Calculated properties

| Compound | Symmetry | Case | Functional | Remark | Result | experiment |
|---|---|---|---|---|---|---|
| ordered CaAuAs<sub>0.5</sub>Sb<sub>0.5</sub> | P3m1, no. 156 | - | PBEsol | - | cell volume per atom 23 Å3/atom | - |
| C<sub>14</sub>H<sub>12</sub>O<sub>8</sub>S<sub>4</sub> | P-1, no. 2 | (001)-plane biaxial strain: -1% | rVV10 | - | cell volume per atom 11 Å3/atom | unstrained C14H12O8S4 (P-1): volume 11.43 Å³/atom (100 K, diffraction) |
| TiGa7 | Fm-3m | - | HSE06 | without LO-TO splitting | top zone-centre optical mode 208 cm-1 | - |
| YAgCuZn | F-43m, no. 216 | - | PET-OMat-S (machine-learned potential) | - | enthalpy of formation -0.2 eV atom⁻¹ | - |
| wolframite-type InVO4 | P2/c | +2% biaxial strain in the (100) plane, other dimensions held | PBEsol | - | electron band mass 1.88 m₀ | - |
| ordered Zr<sub>5</sub>Cu<sub>2</sub>In<sub>0.5</sub>Ga<sub>0.5</sub> | Cmmm, no. 65 | - | MACE-MPA-0 (machine-learned potential) | - | cell volume per atom 19 Å3/atom | - |
| ScIn<sub>3</sub>Se<sub>4</sub>Te<sub>2</sub> | Cm, no. 8 | - | PET-OMat-S+D3(BJ) (machine-learned potential) | - | cell volume per atom 29 Å3/atom | - |
| NaYAg<sub>2</sub>Cl<sub>6</sub> | R3, no. 146 | under 6 GPa pressure | r2SCAN | - | cell volume per atom 22 Å3/atom | - |
| CsLaZnF<sub>6</sub> | P312, no. 149 | - | PBEsol | - | enthalpy of formation -3.2 eV atom⁻¹ | - |
| ordered Mg<sub>0.5</sub>Cd<sub>0.5</sub>InCl<sub>3</sub> | R3, no. 146 | - | PET-OMAD-S (machine-learned potential) | - | C<sub>11</sub> 44.17 GPa; C<sub>12</sub> 42.10 GPa; C<sub>13</sub> 21.64 GPa; C<sub>33</sub> 32.56 GPa; C<sub>44</sub> 3.59 GPa | - |
| AuAlGeSe<sub>4</sub> | I-4, no. 82 | - | MACE-MPA-0 (machine-learned potential) | - | enthalpy of formation -0.4 eV atom⁻¹ | - |
| Nb<sub>2</sub>P | Pnma, no. 62 | - | PET-OMat-S (machine-learned potential) | - | Voigt–Reuss–Hill shear modulus 88.05 GPa; VRH-averaged elastic modulus E 229.5 GPa; polycrystalline Poisson's ratio ν (Hill average) 0.303; polycrystalline longitudinal sound velocity 6.459 km s⁻¹; transverse sound velocity v<sub>t</sub> of the polycrystalline aggregate 3.432 km s⁻¹; elastic Debye temperature θ<sub>D</sub> 452.6 K | - |
| Ba<sub>2</sub>SrP<sub>2</sub>O<sub>8</sub> | R-3m, no. 166 | - | SOGGA | - | electron band mass 0.87 m₀ | - |
| ordered In<sub>0.8</sub>Ga<sub>0.2</sub>Sb<sub>0.4</sub>As<sub>0.6</sub> | Cm, no. 8 | +1% biaxial (100) strain at constant perpendicular cell length | MACE-MPA-0 (machine-learned potential) | - | E(ε) − E(0) 2.082 meV atom⁻¹; average in-plane stress (tensile positive) 1.056 GPa | - |
| Ti<sub>2</sub>CoPt<sub>2</sub>Si<sub>4</sub> | P-3m1, no. 164 | - | HSE06 | - | cell volume per atom 15 Å3/atom | - |
| Pb<sub>2</sub>ZrSnO<sub>6</sub> | P4/mmm, no. 123 | - | r2SCAN | - | cell volume per atom 14 Å3/atom | - |
| CdAsI | P21/m | -3% biaxial strain in the (001) plane | HSE06+D3(BJ) | - | calculated band gap E<sub>g</sub> 0.0 eV | - |
| C<sub>11</sub>H<sub>13</sub>ClN<sub>2</sub>O | P-1, no. 2 | +1% strain applied along the [100] axis | rVV10 | - | E(ε) − E(0) 0.082 meV atom⁻¹; uniaxial stress (tension positive) 0.090 GPa | - |
| Nb2MoIr3Co6 | Pmmm | -2.4% biaxial strain in the (001) plane | r2SCAN | - | electronic density of states near the Fermi level (within about 0.4 eV) 0.647 states/eV per atom; spin polarization around the Fermi energy -30.58 %; largest atomic spin magnetic moment 1.085 μB | - |
| CoNi4 | R-3m | +2.4% uniaxial strain along [0001] | SevenNet-l3i5 (machine-learned potential) | - | E(ε) − E(0) 6.489 meV atom⁻¹; uniaxial stress (tension positive) 7.985 GPa | - |
| Sc<sub>2</sub>PtPdGa<sub>2</sub> | P-6m2, no. 187 | - | r2SCAN | - | electronic density of states near the Fermi level (within about 0.2 eV) 0.399 states/eV per atom | - |
| CdGeI4 | C2/m | at 6 GPa | r²SCAN+rVV10 | - | cell volume per atom 30 Å3/atom | - |
| dysprosium disilicate | C2/m, no. 12 | - | HSE06 | - | calculated band gap E<sub>g</sub> 6.0 eV | - |
| bcc iron | Im-3m, no. 229 | -1.6% strain applied along the [111] axis | MVS | - | net magnetic moment μ 2.6 μB per atom | unstrained Fe (Im-3m): saturation moment per atom 2.22 μB (bulk) |